When the (010) facet of monoclinic ordered Sc0.2In0.8N (Cm) (7.0 Å thick) is calculated with DFT-HSE06, the CBM depth below vacuum is 3.70 eV.

When a sheet of Ac2SiBr2 (P-3m1) (1 layer) is calculated with r2SCAN+D3(BJ), the CBM depth below vacuum is 4.02 eV.

We ran HISS on the (11-20) facet of rhombohedral MgLa2VO6 (R-3) (5.5 Å thick) (remark: doubtful: this k-mesh is coarse for a metal) and found that its CBM depth below vacuum is 1.72 eV.

We ran DFT-PBEsol on the (010) surface of BiSeI (Pnma) (6.3 Å film) and found that its CBM depth below vacuum is 4.20 eV. Experimentally, BiSeI (Pnma) has an electron affinity of 4.1 eV (film, UPS ionisation energy minus the measured optical gap).